MnVAs₂Br₂ [Pm] | SevenNet-0 (machine-learned potential) (remark: doubtful: it relaxed to a cell whose proportions differ from the given one's by over 8%; without LO-TO splitting) | highest phonon wavenumber at q = 0 (without LO–TO splitting): 280 cm⁻¹
BiTeCl [P63mc], +2% biaxial strain in the (0001) plane | r²SCAN+rVV10 (remark: without LO-TO splitting) | highest phonon wavenumber at q = 0 (without LO–TO splitting): 189 cm⁻¹
Ti₂TaVC₄ [C2/m] | SevenNet-l3i5 (machine-learned potential) (remark: without LO-TO splitting) | highest phonon wavenumber at q = 0 (without LO–TO splitting): 733 cm⁻¹
L12 ScIr₃ [Pm-3m], in the unit cell of ScPt₃ | r²SCAN (remark: without LO-TO splitting) | highest phonon wavenumber at q = 0 (without LO–TO splitting): 236 cm⁻¹
GaP | PBEsol+D3(BJ) (remark: without LO-TO splitting) | highest phonon wavenumber at q = 0 (without LO–TO splitting): 373 cm⁻¹; vs lab value: highest zone-centre phonon = 367.3 cm⁻¹ (zinc blende, 300 K, Raman scattering)
ScYN₂ [P4/mmm] | PET-OMat-S (machine-learned potential) (remark: without LO-TO splitting) | highest phonon wavenumber at q = 0 (without LO–TO splitting): 507 cm⁻¹
In2PAs [R3m] | PET-OMat-S (machine-learned potential) (remark: without LO-TO splitting) | highest phonon wavenumber at q = 0 (without LO–TO splitting): 304 cm⁻¹
Ag2GaFeTe4 [I-4] | PET-OMat-S (machine-learned potential) (remark: without LO-TO splitting) | highest phonon wavenumber at q = 0 (without LO–TO splitting): 207 cm⁻¹
B2 RuSi, under uniaxial strain of -1.5% in the [001] direction | RPBE (remark: without LO-TO splitting) | highest phonon wavenumber at q = 0 (without LO–TO splitting): 226 cm⁻¹
In₄B₂As₃Sb₃ [C2] | MACE-MPA-0 (machine-learned potential) (remark: without LO-TO splitting) | highest phonon wavenumber at q = 0 (without LO–TO splitting): 396 cm⁻¹
PtNi₂ [I4/mmm] | MACE-MPA-0 (machine-learned potential) (remark: without LO-TO splitting) | highest phonon wavenumber at q = 0 (without LO–TO splitting): 240 cm⁻¹
Ni₂AuIn₃ [Cmmm] | PET-OMat-S (machine-learned potential) (remark: without LO-TO splitting) | highest phonon wavenumber at q = 0 (without LO–TO splitting): 211 cm⁻¹
Mg₃PAs [Cmme] | MACE-MPA-0 (machine-learned potential) (remark: without LO-TO splitting) | highest phonon wavenumber at q = 0 (without LO–TO splitting): 326 cm⁻¹
Ag₅Cl₄Br [I4/mmm] | GFN1-xTB (tight binding) (remark: without LO-TO splitting) | highest phonon wavenumber at q = 0 (without LO–TO splitting): 201 cm⁻¹
BN [Fmm2] | r²SCAN+rVV10 (remark: without LO-TO splitting) | highest phonon wavenumber at q = 0 (without LO–TO splitting): 1373 cm⁻¹; vs lab value: BN (hexagonal, P63/mmc): highest zone-centre phonon = 1370 cm⁻¹ (Lorentz oscillator parameters from literature infrared data)
Li5NCl2 [R-3m] | GGA-PBE (remark: without LO-TO splitting) | highest phonon wavenumber at q = 0 (without LO–TO splitting): 635 cm⁻¹
Li₆CdZn [R-3m] | MACE-MPA-0 (machine-learned potential) (remark: without LO-TO splitting) | highest phonon wavenumber at q = 0 (without LO–TO splitting): 343 cm⁻¹
Th₃Al₂ [P4/mbm], (001) in-plane biaxial strain of -1.5% | r²SCAN (remark: without LO-TO splitting) | highest phonon wavenumber at q = 0 (without LO–TO splitting): 319 cm⁻¹
Ca2FeNbO6 [P4/mmm] | SevenNet-l3i5 (machine-learned potential) (remark: without LO-TO splitting) | highest phonon wavenumber at q = 0 (without LO–TO splitting): 734 cm⁻¹
1T-SnSe₂ | PBE+D3(BJ) (remark: without LO-TO splitting) | highest phonon wavenumber at q = 0 (without LO–TO splitting): 240 cm⁻¹
WMoS₄, 2D form, uniaxial strain ε_yy = +2%, y in-plane and ⊥ shortest lattice vector | GGA-PBEsol (remark: without LO-TO splitting) | highest phonon wavenumber at q = 0 (without LO–TO splitting): 456 cm⁻¹
MoSSe, 2D form | PET-OMAD-S (machine-learned potential) (remark: without LO-TO splitting) | highest phonon wavenumber at q = 0 (without LO–TO splitting): 432 cm⁻¹
hcp Al, (0001) in-plane biaxial strain of +1% | PET-OMat-S (machine-learned potential) (remark: without LO-TO splitting) | highest phonon wavenumber at q = 0 (without LO–TO splitting): 283 cm⁻¹
InTe [P-6m2], +1.5% biaxial strain in the (0001) plane, other dimensions held | PET-OMat-S+D3(BJ) (machine-learned potential) (remark: without LO-TO splitting) | highest phonon wavenumber at q = 0 (without LO–TO splitting): 196 cm⁻¹
HfSi5N8 [R-3m] | GFN1-xTB (tight binding) (remark: without LO-TO splitting) | highest phonon wavenumber at q = 0 (without LO–TO splitting): 759 cm⁻¹
GeSSe, 2D form, ε_biax = -1.5% in plane | LDA (remark: without LO-TO splitting) | highest phonon wavenumber at q = 0 (without LO–TO splitting): 368 cm⁻¹
SnGeSe2 [Pmc21], -4.5% uniaxial strain along [100] | rVV10 (remark: without LO-TO splitting) | highest phonon wavenumber at q = 0 (without LO–TO splitting): 207 cm⁻¹
HfWN₂ [P-6] | PET-OMat-S (machine-learned potential) (remark: without LO-TO splitting) | highest phonon wavenumber at q = 0 (without LO–TO splitting): 678 cm⁻¹
LaCrGe2 [Cmcm] | PET-OMat-S (machine-learned potential) (remark: without LO-TO splitting) | highest phonon wavenumber at q = 0 (without LO–TO splitting): 264 cm⁻¹
hcp Y, (0001) in-plane biaxial strain of +1.2% | r²SCAN (remark: without LO-TO splitting) | highest phonon wavenumber at q = 0 (without LO–TO splitting): 161 cm⁻¹
Ag₂GaAlS₄ [I-4], (001) in-plane biaxial strain of +0.8% | PET-OMAD-S (machine-learned potential) (remark: without LO-TO splitting) | highest phonon wavenumber at q = 0 (without LO–TO splitting): 420 cm⁻¹
Ca₂ScTaO₆ [P4/mmm] | SevenNet-0 (machine-learned potential) (remark: without LO-TO splitting) | highest phonon wavenumber at q = 0 (without LO–TO splitting): 809 cm⁻¹